Calculated properties

With r2SCAN, we obtain for cubic CsGeI3 (space group Pm-3m, #221) an average electron effective mass of 0.09 m₀.

Calculations on monoclinic In6N5P (space group Cm, #8) with PET-OMat-S (machine-learned potential) yield a lowest ω_opt(Γ) (< 0 if imaginary) of 52.39 cm^-1.

Calculations on monoclinic ZnCdW2O8 (space group P2, #3) (-0.8% axial strain in the [100] direction) with r2SCAN yield an average electron effective mass of 1.97 m₀.

Calculations on trigonal TiSnS3Se (space group P3m1, #156) with MS2 (remark: doubtful: the gap is so narrow that the bands may be inverted) yield a mh* (harmonic average over directions) of 0.200 m₀.

With HSEsol, we obtain for monoclinic ordered AlAs0.625Sb0.375 (space group Cm, #8) (same cell size and shape as Ga8As5Sb3) a theoretical band gap Eg of 1.29 eV.

Calculations on HfNbCr2Mo4 (space group P4/mmm) (+2% uniaxial strain along [001]) with optB88-vdW (remark: doubtful: the average over energy may be far from the value at the Fermi level itself, and can even change the other way) yield a DOS within ~0.2 eV of EF of 0.750 states/eV per atom.

Calculations on tetragonal ordered Cd0.5Zn0.5O (space group P-4m2, #115) with PBE yield a V/N of 14.4 A^3/atom.

With PBE, we obtain for TaNbN2 (space group Cm) a V/N of 11.0 A^3/atom.

Calculations on tetragonal BaSc2ZrO6 (space group P4/mmm, #123) (same cell size and shape as BaAl2ZrO6) with r2SCAN yield a theoretical lowest direct bandgap of 1.581 eV.

With LDA, we obtain for monoclinic AgAlTe2 (space group Pm, #6) (+3% axial strain in the [100] direction) (remark: doubtful: the average over energy may be far from the value at the Fermi level itself, and can even change the other way) a DOS within ~0.4 eV of EF of 0.472 states/eV per atom.

Calculations on GaB3P4 (space group P-43m) with WC yield a ν_VRH of 0.192, a HV (empirical estimate) of 16.34 GPa, a longitudinal sound speed in the polycrystalline material of 9.092 km/s, a polycrystalline transverse sound velocity of 5.615 km/s and a Debye temperature from elastic wave velocities of 771.2 K.

With LDA, we obtain for orthorhombic ordered Ta0.5Nb0.5C (space group Pmm2, #25) a V/N of 11.1 A^3/atom.

With PBEsol, we obtain for a nanosheet of GeSe (both in-plane lattice constants changed by +2%) a mean NN distance of 2.499 Å, a z_max − z_min of the atomic positions of 2.608 Å, a shortest Se nearest-neighbour distance of 2.499 Å and a maximum first-shell Se–neighbour separation r_max of 3.100 Å.

Calculations on Co3PdB2 (space group Fmm2) (spins ferromagnetic) with PBEsol (remark: doubtful) yield a magnetic moment per atom of 0.54 μB/atom.

Calculations on trigonal ordered Sc0.5Al0.5N (space group P3m1, #156) (+3.6% axial strain along [11-20] at fixed cross-section) with LDA yield an average high-frequency dielectric constant of 5.994.

With LDA, we obtain for trigonal AlInGa2O6 (space group P-3m1, #164) a theoretical lowest direct bandgap of 2.202 eV.

Calculations on trigonal LaCeCu2Sn2 (space group P-3m1, #164) with MACE-MPA-0 (machine-learned potential) yield a c44 of 43.76 GPa.

Calculations on trigonal CuAl5 (space group P-3m1, #164) (-3% axial strain in the [0001] direction) with PBEsol (remark: without LO-TO splitting) yield a highest-frequency Γ mode without LO–TO splitting of 346 cm^-1.

Calculations on trigonal Ge3C2S2 (space group P3, #143) (under biaxial strain of +3% in the (0001) plane, other dimensions fixed) with AM05 yield a DOS within ~0.4 eV of EF of 0.171 states/eV per atom.

With SevenNet-0 (machine-learned potential), we obtain for hexagonal PrRu3B2 (space group P6/mmm, #191) ((0001) plane strained biaxially by -3%) a V/N of 13.3 A^3/atom. In experiments on unstrained PrRu3B2 (P6/mmm), the volume is 13.38 Å³/atom (diffraction).

Calculations on orthorhombic SrZrO3 (space group Amm2, #38) with PBEsol (remark: without LO-TO splitting) yield a highest-frequency Γ mode without LO–TO splitting of 571 cm^-1.

With r2SCAN, we obtain for tetragonal Cu2ZnSnSe4 (space group I-42m, #121) (+0.8% axial strain in the [100] direction) a cell length c of 11.39 Å, a crystal density of 5.621 g/cm³, a mean NN distance of 2.440 Å, a shortest Se nearest-neighbour distance of 2.409 Å, a maximum first-shell Se–neighbour separation r_max of 2.587 Å and a mean lateral strain ε_lat of -0.304 %. In experiments on unstrained Cu2ZnSnSe4 (stannite, I-42m), a = 5.684, c = 11.353 Å (XRD) and the density is 5.67 g/cm³ (298 K).

Calculations on trigonal Au3Ag2Cu2Sn2 (space group P3m1, #156) with PBEsol yield a crystal density of 12.70 g/cm³, a mean NN distance of 2.704 Å, a unit-cell parameter a of 4.573 Å, a cell length c of 8.457 Å and an average distance from the Sn site to its 14 nearest neighbors of 3.004 Å.

With PBE, we obtain for Ni6GeSi (space group P4/mmm) (-1% biaxial strain in the (001) plane) (remark: doubtful) a DOS within ~0.2 eV of EF of 0.485 states/eV per atom.

With PBEsol, we obtain for rhombohedral Li2NbOsO6 (space group R3, #146) ((0001) plane strained biaxially by +2.4%) a DOS within ~0.2 eV of EF of 0.551 states/eV per atom.

With PBEsol, we obtain for fluorite TiO2 (space group Fm-3m, #225) a ΔE (vs. P42/nmc phase) of 134.5 meV atom⁻¹.

With PET-OMAD-S (machine-learned potential), we obtain for orthorhombic YSc6InN8 (space group Cmmm, #65) an incompressibility of 192 GPa.

With PBE+D3(BJ), we obtain for trigonal ordered WS0.75Se1.25 (space group P3m1, #156) a V/N of 18.9 A^3/atom.

Calculations on trigonal Au2CuGe3 (space group P-3m1, #164) with PBEsol (remark: doubtful: it includes the strain energy of another functional's geometry) yield a ΔEf of 0.03 eV atom⁻¹.

With HSE06@PBE, we obtain for chalcopyrite AgGaSe2 a theoretical lowest direct bandgap of 1.268 eV. In the lab, it shows a band gap of 1.83 eV (direct).

With revPBE, we obtain for trigonal ordered W0.5Mo0.5S2 (space group P-3m1, #164) (under biaxial strain of +1.5% in the (0001) plane, other dimensions fixed) a theoretical lowest direct bandgap of 1.364 eV. Experiment gives unstrained W0.5Mo0.5S2 (alloy, P63/mmc) a smallest direct gap of 1.92 eV (80 K, reflectance).

Calculations on tetragonal HfNbTi2O8 (space group P422, #89) (under biaxial strain of -2.4% in the (100) plane, other dimensions fixed) with SevenNet-0 (machine-learned potential) (remark: doubtful: the cells may differ in a second way, such as a distortion that only some of them made, so their differences needn't come from the stated change) yield an E_strain of 18.66 meV atom⁻¹ and an average in-plane normal stress (+ tensile, − compressive) of -13.31 GPa.